Calculated properties

compound; symmetry; case; experiment; functional; remark; result
La2Co2PbGe3Si2; Cm, monoclinic; -; -; r2SCAN; -; mean atomic volume 19.2 Å^3/atom
RbPbTe2; I4/mcm, tetragonal; -; -; MS1; -; density of states within about 0.2 eV of the Fermi energy 0.371 states/eV per atom
Cd2Be4Se3Te3; P3m1, trigonal; biaxial ε_∥ = +0.8%, (0001) plane; -; PET-OMAD-S (machine-learned potential); -; mean atomic volume 23.2 Å^3/atom
Nb5Mn4Ru; P4/mmm, tetragonal; -; -; r2SCAN; -; mean atomic volume 14.5 Å^3/atom
BaNbS3; Pm-3m, cubic; (001) in-plane biaxial strain of +1.5%, no out-of-plane cell relaxation; -; HSE12s; -; "density of states within about 0.2 eV of the Fermi energy 0.241 states/eV per atom; energy difference ΔE with respect to the unstrained lattice 7.132 meV/atom; average in-plane stress (tensile positive) 3.206 GPa"
TaCr2CN2; P3m1, trigonal; -; -; MS2; doubtful: it includes the strain energy of another functional's geometry; enthalpy of formation -0.36 eV/atom
TaMn2Ga; P4/mmm, tetragonal; biaxial ε_∥ = +1.2%, (001) plane; -; PBEsol; -; mean atomic volume 13.1 Å^3/atom
alpha-SeO2; -; -3.6% [100] uniaxial strain; -; PET-OMat-S+D3(BJ) (machine-learned potential); -; "energy difference ΔE with respect to the unstrained lattice 1.031 meV/atom; uniaxial stress σ (positive in tension) -0.733 GPa"
Sc6AlGaO; P42/mmc, tetragonal; -; -; HSE03+SOC; -; calculated electronic band gap 0.00 eV
In4AlN4Sb; R3m, rhombohedral; biaxial ε_∥ = +2%, (0001) plane; -; r2SCAN; -; out-of-plane strain normal to (0001) -1.713 %
LaZnGe2; P21/m, monoclinic; -; -; PBEsol; -; density of states within about 0.2 eV of the Fermi energy 0.351 states/eV per atom
C8H6N2O2Te4; P-1, triclinic; -; -; r²SCAN+D3(BJ)+SOC; -; density of states within about 0.4 eV of the Fermi energy 0.089 states/eV per atom
V2Rh2GaAl; P-6m2, hexagonal; -; -; MACE-MPA-0 (machine-learned potential); -; bulk modulus K 171 GPa
Sr2Nb3O8; C2/m; -; -; r2SCAN; doubtful: a missing or small moment may come from starting with too little spin, or none; density of states within about 0.4 eV of the Fermi energy 0.304 states/eV per atom
Cs2BaZn2S4; C2/m, monoclinic; at the lattice parameters of Cs2BaZn2Se4; -; PBEsol+U; -; calculated smallest valence-to-conduction band gap at the same k-point 2.107 eV
cubic Na3SbSe4; -; -; -; PBEsol; doubtful; "average high-frequency dielectric constant 6.530; direction-averaged n(0) 2.555"
YSc2In2N5; C2/m; -; -; PBEsol; -; "harmonic mean of the directional hole effective masses 0.552 m₀; energy per atom referenced to the Imm2 atomic arrangement -5.848 meV/atom"
Hg2Sn2AsSb3; Amm2, orthorhombic; -; -; SevenNet-l3i5 (machine-learned potential); -; mean atomic volume 34.7 Å^3/atom
Mn2CoGe; P4/mmm, tetragonal; (001) in-plane biaxial strain of +3%, no out-of-plane cell relaxation; unstrained Mn2CoGe (F-43m): saturation moment per atom 0.7475 μB (polycrystal, 5 K, SQUID); HSE06; doubtful: it relaxed to a cell whose proportions differ from the given one's by over 8%; magnetization M 2.61 μB/atom
CTe2; P42/mnm, tetragonal; P = 2 GPa; -; vdW-DF3-opt1; -; mean atomic volume 29.1 Å^3/atom
Sn2CdO2I2; C2/m, monoclinic; -; -; vdW-DF-cx; -; lowest optical phonon frequency at Γ (imaginary shown as negative) 53.99 1/cm
C2N2S2Se; Pnma; at 1 GPa; C2N2S2Se (Pnma) at ambient pressure: volume 20.39 Å³/atom (diffraction); rVV10; -; mean atomic volume 18.1 Å^3/atom
RbKC2; Pmm2; -; -; r2SCAN; -; energy per atom referenced to the Pmmn atomic arrangement 34.61 meV/atom
Ca2Al2Te5; P-3m1, trigonal; biaxial ε_∥ = -0.8%, (0001) plane; -; r²SCAN+D4; -; calculated electronic band gap 0.87 eV
Ru9Ni; P-6m2, hexagonal; biaxial ε_∥ = -2.4%, (0001) plane; -; PBEsol; -; "density of states within about 0.2 eV of the Fermi energy 0.867 states/eV per atom; energy difference ΔE with respect to the unstrained lattice 36.94 meV/atom; average in-plane stress (tensile positive) -19.44 GPa"
Co3GaAl2In; C2/m; -4.5% biaxial strain in the (001) plane; -; PBEsol; -; magnetization M 0.10 μB/atom
PtCu3Al4; Im-3m; -; -; EAM (force field); -; mean atomic volume 13.6 Å^3/atom
CuGaCl4; I-4, tetragonal; -; -; HSE06; -; calculated smallest valence-to-conduction band gap at the same k-point 3.946 eV
C14H24Sn2; C2/m, monoclinic; -; -; LDA; -; calculated electronic band gap 4.47 eV
CoPt2Cu2Al; Fmm2, orthorhombic; P = 3 GPa; -; PBEsol+DMFT; -; "long-time d-shell moment in the paramagnet (maximum over sites) 0.818 Bohr magnetons; largest unscreened (instantaneous) d-shell local moment 1.572 Bohr magnetons; quasiparticle mass renormalization 1.740"
Cs3AlF6; Fm-3m, cubic; -; -; PBE0; -; calculated smallest valence-to-conduction band gap at the same k-point 9.194 eV
NiCr2SnO6; R3, rhombohedral; -; -; SCAN0; -; largest local spin magnetic moment μ_spin 2.917 Bohr magnetons